First-principles data

As measured, RuTe2 (Pnnm) has a volume of 22.66 Å³/atom (diffraction). We ran PBEsol on marcasite-type RuTe2 and found that its volume is 22.5 Å³ per atom. When Rh (Fm-3m) is measured, the volume is 13.75 Å³/atom (diffraction). When Rh [Fm-3m] is calculated with PBEsol, the volume is 13.5 Å³ per atom. When In3AlN2Sb2 [Pmm2, orthorhombic] is calculated with PBEsol, the volume is 21.9 Å³ per atom. When ordered Na0.5Li0.5Te [P63/mmc, hexagonal] ((0001) biaxial strain, ε = +0.75%) is calculated with MACE-MPA-0 (machine-learned potential), the volume is 28.9 Å³ per atom. When ordered Zr0.5Ti0.5O2 [P2/c, monoclinic] is calculated with rigid-ion Morse (force field), the volume is 12.8 Å³ per atom. When Ir2Cu3Al3 [P-6m2, hexagonal] (at 2 GPa) is calculated with PBE, the volume is 14.6 Å³ per atom. We ran PBE+U on Fe2Si2O7 [C2/c, monoclinic] and found that its volume is 11.8 Å³ per atom. When Ti4C3N [Pm-3m, cubic] is calculated with GFN1-xTB (tight binding), the volume is 9.7 Å³ per atom. We ran MACE-MPA-0 (machine-learned potential) on MgCdZn2O4 [Cm, monoclinic] ((001) biaxial strain, ε = -2%) and found that its volume is 13.2 Å³ per atom. When Al3NPAs [P3m1, trigonal] ((0001) biaxial strain, ε = -2.4%) is calculated with PBEsol, the volume is 17.0 Å³ per atom. We ran r2SCAN on Ti6AgAu [P4/mmm, tetragonal] (P4/mmm configuration, 33% heteroatomic pairs) and found that its volume is 16.8 Å³ per atom. We ran PBE on In3Al2As2Sb3 [R3m, rhombohedral] ((0001) biaxial strain, ε = -2%) and found that its volume is 30.2 Å³ per atom. We ran r2SCAN on InBAlAs3 [Cm, monoclinic] and found that its volume is 21.1 Å³ per atom. We ran PBEsol on TiSi2O6 [C222, orthorhombic] (+2% uniaxial strain parallel to [100]) and found that its volume is 15.8 Å³ per atom. When TmNdV4Fe13 [R3m, rhombohedral] is calculated with PBE, the volume is 13.6 Å³ per atom. As measured, unstrained ZrN (Fm-3m) has a volume of 11.99 Å³/atom (diffraction). When ZrN [P63/mmc, hexagonal] ((0001) biaxial strain, ε = -1.5%) is calculated with PBEsol, the volume is 11.6 Å³ per atom. We ran MACE-MPA-0 (machine-learned potential) on TaBiAs2O10 [Pm, monoclinic] and found that its volume is 13.6 Å³ per atom. When ordered MgSe0.5Te0.5 [R3m, rhombohedral] is calculated with SevenNet-l3i5 (machine-learned potential), the volume is 30.6 Å³ per atom. When ordered Hg0.25Zn0.75S [P-4m2, tetragonal] ((001) biaxial strain, ε = -2.4%) is calculated with CHGNet 0.3.0 (machine-learned potential), the volume is 21.5 Å³ per atom. When ordered Cd0.25Zn0.75O [Cm, monoclinic] ((001) biaxial strain, ε = +2.4%) is calculated with PET-OMat-S (machine-learned potential), the volume is 13.7 Å³ per atom. When TaMo2CN2 [Cm, monoclinic] ((100) biaxial strain, ε = -1.6%) is calculated with PBEsol, the volume is 10.0 Å³ per atom. We ran rSCAN on ScGa3N4 [Pm-3m] (+1% biaxial strain in the (110) plane) and found that its volume is 10.1 Å³ per atom. We ran PET-OMat-S (machine-learned potential) on GaAl2AsSb2 [Imm2, orthorhombic] (at 4.5 GPa) and found that its volume is 25.9 Å³ per atom. Experimentally, FeO (R-3m) has a volume of 10.05 Å³/atom (10 K, diffraction). When FeO [P42/mmc, tetragonal] is calculated with PBE (remark: not the ground state), the volume is 10.2 Å³ per atom. When CuPbP2 [I-42d, tetragonal] is calculated with PBE, the volume is 22.9 Å³ per atom. We ran PBE on InGa2AlSb4 [Cm, monoclinic] and found that its volume is 31.6 Å³ per atom. When Y2Sc3Ga2N7 [Imm2, orthorhombic] is calculated with PBE, the volume is 12.1 Å³ per atom. When unstrained Ag (P63/mmc) is measured, the volume is 17.81 Å³/atom (diffraction). When hcp Ag ((11-20) biaxial strain, ε = -0.75%) is calculated with r2SCAN, the volume is 17.2 Å³ per atom. We ran PBEsol on InGaSe3 [C2/m, monoclinic] and found that its volume is 24.4 Å³ per atom. In experiments on unstrained Sb (R-3m), the volume is 30.14 Å³/atom (diffraction). When rhombohedral Sb [R-3m] (-0.75% uniaxial strain along [0001]) is calculated with PBE, the volume is 31.6 Å³ per atom. When ordered ScGa0.5Al0.5 [Cmmm, orthorhombic] ((100) biaxial strain, ε = +2.4%) is calculated with PBE, the volume is 19.7 Å³ per atom. We ran LDA on Co7Ge4 [P-6m2, hexagonal] ((0001) biaxial strain, ε = +0.5%) and found that its volume is 11.6 Å³ per atom.